Simulation summary

compound, symmetry, case, experiment, method, remark, result
CuPt-ordered In2AsSb, R3m, "(11-20) surface, 8.9 Å film", -, GGA-PBE, doubtful: it includes the strain energy of another functional's geometry, surface formation energy 0.4 J/m²
In3GaSe4, P3m1, "Sn substituting for Ga, 1 in 4", -, PBE+D3, "doubtful: the moment doesn't fit the electron count, so bands are partly filled on this k-mesh", calculated energy gap between occupied and unoccupied states 0.000 eV
Al4Cu (001), I4/m, 5.9 Å film, -, GGA-PBE, -, electron work function 4.5 eV
S7SeSn4, R3m, "substitutional Sb impurity at the Sn site (next to 6 S), 1 in 8", -, GGA-PBEsol, doubtful: it includes the strain energy of another functional's geometry, ΔE_sub 1.0 eV
B27 BFe (001), -, 4.0 Å film, BFe (Pnma): work function 3.6 eV, r²SCAN, -, electron work function 4.7 eV
α-cristobalite SiO2, P41212, "(100) surface, 7.5 Å film", SiO2 (amorphous): ionisation energy 9.4 eV, PBE+D3(BJ), -, ionization potential 8.0 eV
Ga5P2As3, Imm2, -, -, GGA-PBEsol, doubtful, mean electronic dielectric constant ε_∞ 12.61; orientationally averaged refractive index in the long-wavelength limit 3.551
Ga2SeTe, P-6m2, -, "GaTe0.5Se0.5 (alloy, monoclinic, C2/m): band gap 1.8 eV (nanostructure, photoluminescence)", r²SCAN+rVV10, -, calculated largest spacing between adjacent energy levels near the Fermi level 0.625 eV; calculated energy gap between occupied and unoccupied states 0.625 eV
CdO7Zn6, C2/m, "neutral vacant Zn site (site 2 of 3), 42-atom cell", -, vdW-DF-cx, "doubtful: the moment doesn't fit the electron count, so bands are partly filled on this k-mesh", total magnetic moment per cell 1.752 μ_B; maximum site-projected spin moment 0.120 μ_B
CdHgS2, P3m1, "(11-20) surface, 8.3 Å film", -, r²SCAN+rVV10, -, ionization potential 6.1 eV
Cd6S3Se5Zn2, Cm, -, -, PET-OMat-S (machine-learned potential), -, cell volume per atom 27 Å3/atom
CdCl2HgP2Zn2, Pmm2, -, -, HSE03, -, calculated band-gap energy 2.0 eV
beta-quartz GeO2, -, -, GeO2 (amorphous): formation enthalpy -128.4 kcal/mol (298 K), PBE+D3, -, E_form -1.4 eV atom⁻¹
C2HfTa, R-3m, "neutral vacant Ta site, 28-atom cell", -, r²SCAN, -, electronic density of states near the Fermi level (within about 0.4 eV) 0.202 states/eV per atom
Si2TaTi, R-3m, "neutral vacant Si site, 28-atom cell, from the pure elements", -, GGA-PBEsol, -, E_f 1.6 eV
AgNaSc2Te4, P4/mmm, -, -, r²SCAN, -, electronic density of states near the Fermi level (within about 0.4 eV) 0.263 states/eV per atom
S8Sn3Zr, P2/m, "sheet, 2 layers", -, r²SCAN+D3(BJ), -, electron affinity 5.9 eV
C2SiTi (11-20), P63mc, 7.9 Å film, -, GGA-PBEsol, -, ionization potential 4.4 eV
zinc-blende AlP (110), -, 11.7 Å film, -, GGA-PBE, -, average distance from each atom to its closest neighbor 2.359 Å; film thickness (nucleus to nucleus) 10.12 Å; min. internuclear distance 2.335 Å
Ga2Al2SiO8, C2/m, "neutral O vacancy (next to 1 Al and 3 Ga), 39-atom cell, from the pure elements", -, LDA, doubtful: it includes the strain energy of another functional's geometry, E_f 6.4 eV
rhombohedral Sb2Se3, -, "sheet, 2 layers", "bulk Sb2Se3 (phase not stated): smallest direct gap 1.17 eV (polycrystal, stoichiometric)", r²SCAN+rVV10, -, calculated E_g (direct) 0.510 eV
Hf2ZrTaO8, Amm2, "neutral O vacancy (site 2 of 6), 24-atom cell", -, r²SCAN, doubtful, electronic density of states near the Fermi level (within about 0.4 eV) 0.129 states/eV per atom
InLu2Pd2 (100), P4/mbm, 7.5 Å film, -, LDA (VWN), -, calculated band-gap energy 0.0 eV
TiSnO4, I-4m2, -, -, rigid-ion Morse (force field), -, cell volume per atom 12 Å3/atom
YAgW2O8, C2/m, -, -, GGA-PBEsol, -, average distance d_avg from Y to the 8 nearest atoms 2.348 Å
2H-SSeW, P63mc, "sheet, 2 layers", "SSeW (P3m1): optical gap 1.84 eV (film, 1 layer, photoluminescence band centre)", rev-vdW-DF2, -, calculated band-gap energy 1.0 eV
Ba2NaO6Os, Fm-3m, "neutral H interstitial defect, 30-atom cell", -, r²SCAN, doubtful, electronic density of states near the Fermi level (within about 0.4 eV) 0.337 states/eV per atom; electron spin polarization in an energy window around E_F 89.90 %
Fe2P-type GePt2, P-62m, -, -, LDA, -, E_form -0.4 eV atom⁻¹
O3TiZn, C2/m, -, -, MACE-MPA-0+D3(BJ) (machine-learned potential), -, cell volume per atom 11 Å3/atom
Al2PSb, Cm, -, -, PET-MAD-S 1.6+D3(BJ) (machine-learned potential), -, cell volume per atom 24 Å3/atom
HfS2, -, sheet, -, HSE, -, electron affinity 4.9 eV
B2 TiZn (110), -, 11.0 Å film, -, GGA-PBEsol, -, surface formation energy 2.1 J/m²